DFT results

| Compound | Space group | System | Method | Remark | Result | experiment |
|---|---|---|---|---|---|---|
| Ga7P3Bi3Sb | R3m | - | SevenNet-l3i5 (machine-learned potential) | - | frequency of the lowest Γ-point optical mode (negative values denote imaginary frequencies) 20.50 1/cm | - |
| PbSnSr2Si | Pm | - | WC | - | electronic DOS in a window of about ±0.2 eV centered on the Fermi energy 0.414 states/eV per atom | - |
| CdMg2SO2 | Cm | - | HSE06 hybrid DFT | doubtful: it includes the strain energy of another functional's geometry | ΔEf -1.76 eV per atom | - |
| Hf2TiO6 | P-31m | - | WC | - | V/N 11.4 Å^3/atom | - |
| CdTi2N | Cmcm | - | PET-OMat-S (machine-learned potential) | without LO-TO splitting | top zone-centre optical mode 589 1/cm | - |
| Al2S2BrI | Pmm2 | - | MACE-MPA-0+D3(BJ) (machine-learned potential) | - | K0 27 GPa | - |
| Ga2SeSTe | Cc | - | r2SCAN meta-GGA | - | orientationally averaged electronic relative permittivity εr,∞ 6.073; static refractive index n(0) averaged over directions 2.464 | - |
| CrVNb4C2N4 | Cm | biaxially strained by -1.5% in the (100) plane | r2SCAN meta-GGA | - | V/N 10.0 Å^3/atom | - |
| VZr2Ta2N5 | P-6m2 | in the unit cell of Ta2Nb2VN5 | PBEsol+DMFT | - | maximum long-time d-shell magnetic moment in the paramagnetic phase 0.119 Bohr magnetons; largest unscreened (instantaneous) d-shell local moment 1.683 Bohr magnetons; effective mass enhancement 1.034 | - |
| B5Al3P5As3 | P3m1 | - | DFT (PBEsol) | - | K0 112 GPa | - |
| D0a Ni3Nb | - | biaxially strained by -0.8% in the (010) plane | PET-OMat-S (machine-learned potential) | - | V/N 12.2 Å^3/atom | unstrained Ni3Nb (Pmmn): volume 12.32 Å³/atom (diffraction) |
| TaRu4Ti3 | Pmmm | - | DFT (PBEsol) | - | V/N 14.5 Å^3/atom | - |
| W3Ta2Hf | P-3m1 | - | r2SCAN meta-GGA | - | ρ 17.55 g/cm^3; ⟨dNN⟩ 2.766 angstrom; lattice parameter along the a axis 4.618 angstrom; c lattice constant 5.595 angstrom; mean distance d_avg of the 8 nearest atoms from the Hf site 2.829 angstrom | - |
| CoRuAg | I4mm | - | BEEF-vdW | doubtful | V/N 14.5 Å^3/atom | - |
| Al2BAs3 | P3m1 | +1% [0001] uniaxial strain | DFT (PBEsol) | - | V/N 19.9 Å^3/atom | - |
| Al4InN2As3 | I-4m2 | - | LAK | - | V/N 18.2 Å^3/atom | - |
| NaLiMgTe2 | P3m1 | - | PET-MAD-S 1.6 (machine-learned potential) | - | Hill shear modulus 13.77 GPa; E_VRH 34.54 GPa; elastic stiffness c11 49.94 GPa; elastic stiffness c12 18.37 GPa; elastic stiffness c13 10.55 GPa; elastic stiffness c33 36.35 GPa | - |
| SnIn2CdO6 | R3 | +1.5% [1-100] uniaxial strain | DFT-LDA | - | total energy per atom referenced to zero strain 1.544 meV atom⁻¹; σ (uniaxial, tension positive) 2.635 GPa | - |
| ZrTaGa | Imma | - | PET-OMAD-S (machine-learned potential) | - | K0 135 GPa | - |
| Ti3Pt3Ge2Sn | I-4m2 | - | r2SCAN meta-GGA | without LO-TO splitting | top zone-centre optical mode 287 1/cm | - |
| MgCa2O3 | Immm | 3 GPa | HSE06 hybrid DFT | - | calculated minimum direct band gap 6.036 eV | - |
| Pt2Mo-type Ni2V | Immm | +3% [001] uniaxial strain | r2SCAN meta-GGA | - | electronic DOS in a window of about ±0.2 eV centered on the Fermi energy 0.817 states/eV per atom; average Fermi velocity 3.515 10⁵ m/s; total energy per atom referenced to zero strain 7.743 meV atom⁻¹; σ (uniaxial, tension positive) 7.184 GPa | - |
| Cd2Mg2CsAs3 | Pmmm | - | DFT (PBEsol) | doubtful | orientationally averaged electronic relative permittivity εr,∞ 10.74; lattice thermal conductivity (κxx + κyy + κzz)/3 at 300 K 1.401 W/mK; isotopically pure lattice thermal conductivity κ_pure at 300 K, averaged over x, y and z 1.411 W/mK; static refractive index n(0) averaged over directions 3.277 | - |
| Sr4N2ClI | R-3m | - | DFT (PBEsol) | - | low-frequency dielectric constant 15.5 | - |
| YLuMg | I4mm | in the unit cell of MgLaY | r²SCAN+rVV10 | doubtful: the average over energy may be far from the value at the Fermi level itself, and can even change the other way | electronic DOS in a window of about ±0.2 eV centered on the Fermi energy 1.422 states/eV per atom; average Fermi velocity 2.414 10⁵ m/s | - |
| Sr3Sc2Au2O5Se2 | I4/mmm | - | r2SCAN meta-GGA | - | ΔEf -2.54 eV per atom | - |
| AlAg5 | P-62m | - | HSE06 hybrid DFT | - | calculated VBM–CBM gap 0.00 eV | - |
| ScBa2O3 | Immm | - | MACE-MPA-0 (machine-learned potential) | - | frequency of the lowest Γ-point optical mode (negative values denote imaginary frequencies) 69.50 1/cm | - |
| wolframite-type gallium orthotantalate | - | -0.5% [100] uniaxial strain | DFT (PBEsol) | - | V/N 10.6 Å^3/atom | - |
| Na4HF3 | Pm-3m | - | HSE06+BSE | - | binding energy of the first direct exciton 1.623 eV; photon energy of the first optically allowed exciton resonance 5.307 eV; refractive index at 589 nm including excitonic effects 1.549 | - |
| Si5Ge | P21 | - | r2SCAN meta-GGA | - | orientationally averaged electronic relative permittivity εr,∞ 19.77; static refractive index n(0) averaged over directions 4.447 | - |
| Mn4Fe | I4/m | - | HSE06 hybrid DFT | not the ground state; doubtful; without LO-TO splitting | top zone-centre optical mode 279 1/cm | - |